We ran AM05 on NbMoSi2 (Imm2, no. 44) and found that its V/N is 15.6 Å3/atom.
We ran r2SCAN on Nb5Fe (P4/mmm) (+0.8% biaxial strain in the (001) plane) and found that its V/N is 17.1 Å3/atom.
We ran r2SCAN on indium monoantimonide-IV (Cmcm, no. 63) and found that its V/N is 28.7 Å3/atom. Experiment gives InSb (F-43m) a volume of 33.85 Å³/atom (diffraction).
We ran PBEsol on Cd3HgS2Se2 (R3m, no. 160) and found that its V/N is 26.5 Å3/atom.
When Cd3Hg3Se2Te4 (Cm, no. 8) (uniaxial strain ε = +2.4% along [010]) is calculated with r2SCAN, the V/N is 33.4 Å3/atom.
We ran r2SCAN on InGa3Sb3As (Cm, no. 8) and found that its V/N is 28.8 Å3/atom.
We ran HSE12s on CeIrSi3 (I4mm, no. 107) (remark: doubtful) and found that its V/N is 17.6 Å3/atom.
We ran PET-OMat-S+D3(BJ) (machine-learned potential) on beta-mercury(II) sulfide and found that its V/N is 25.9 Å3/atom. In experiments on it, the volume is 25.05 Å³/atom (diffraction).
We ran MACE-MPA-0+D3(BJ) (machine-learned potential) on KLiMgSe2 (I-4m2, no. 119) and found that its V/N is 24.5 Å3/atom.
We ran MS-PBEl on AlAsO4 (I-4) (+1% biaxial strain in the (001) plane) and found that its V/N is 17.3 Å3/atom. In the lab, unstrained AlAsO4 (P3121) shows a volume of 13.61 Å³/atom (173 K, diffraction).
When BaAg2 (P6/mmm, no. 191) is calculated with HSE06, the V/N is 30.8 Å3/atom. Experimentally, BaAg2 (Imma) has a volume of 27.99 Å³/atom (293 K, diffraction).
When ilmenite-type zinc metatitanate (R-3, no. 148) (under biaxial strain of -1.2% in the (0001) plane) is calculated with LDA+U, the V/N is 10.0 Å3/atom.
We ran HSE06 on Sr2PdCu (R3m, no. 160) and found that its V/N is 32.9 Å3/atom.
We ran SCAN0 on CsNaLiTaS4 (I-4, no. 82) (at 1 GPa) and found that its V/N is 26.4 Å3/atom.
When NaLa2TaS6 (R3, no. 146) is calculated with r2SCAN, the V/N is 24.9 Å3/atom.
We ran PET-OMat-S (machine-learned potential) on InGaAsBi (P-4m2) and found that its V/N is 31.6 Å3/atom.
We ran r2SCAN+rVV10 on h-BN (P63/mmc) (-1.2% biaxial strain in the (0001) plane) and found that its V/N is 8.6 Å3/atom. When unstrained BN (P63/mmc) is measured, the volume is 9.04 Å³/atom (diffraction).
When zinc-blende SiGe (F-43m) (+1% uniaxial strain along [110]) is calculated with MS0, the V/N is 21.3 Å3/atom.
We ran SCAN+rVV10 on In2SeCl4 (I4/mmm, no. 139) and found that its V/N is 30.0 Å3/atom.
We ran SG4 on MgGeP2 (I-42d) and found that its V/N is 21.7 Å3/atom.
We ran PBEsol on Ag5H4F (R-3m, no. 166) and found that its V/N is 10.7 Å3/atom.
We ran HSE06 on Ba2Cu2ZnO2Se2 (I4/mmm, no. 139) and found that its V/N is 18.5 Å3/atom.
We ran PBEsol+D3 on ordered Ge0.5Si0.5C (P-6m2, no. 187) and found that its V/N is 14.5 Å3/atom.
We ran LDA on RhNi2Zn3 (P4/mmm, no. 123) and found that its V/N is 11.7 Å3/atom.
When SnTaNbS5O (Cm, no. 8) is calculated with SevenNet-0 (machine-learned potential), the V/N is 23.1 Å3/atom.
We ran PBEsol on BaSnS3 (C2/m, no. 12) and found that its V/N is 25.1 Å3/atom.
We ran mBEEF on RbInBr6 (P1, no. 1) and found that its V/N is 42.4 Å3/atom.
We ran r2SCAN+D3(BJ) on CaCu2Sn2 (C2/m, no. 12) and found that its V/N is 20.7 Å3/atom.
When SrCaSn2O6 (Amm2, no. 38) is calculated with PBEsol, the V/N is 12.7 Å3/atom.
When alpha-gallium sesquioxide (R-3c, no. 167) (uniaxial strain ε = +3% along [1-100]) is calculated with r2SCAN, the V/N is 9.8 Å3/atom. When unstrained Ga2O3 (C2/m) is measured, the volume is 10.44 Å³/atom (273 K, diffraction).
We ran PBEsol on RbSnS2F (P21/m) and found that its V/N is 23.6 Å3/atom.
When BaAu2O4 (I4_1/a, no. 88) (uniaxial strain ε = +1.2% along [001]) is calculated with r2SCAN, the V/N is 15.4 Å3/atom. Measurements on unstrained BaAu2O4 (I41/a) find a volume of 15.14 Å³/atom (diffraction).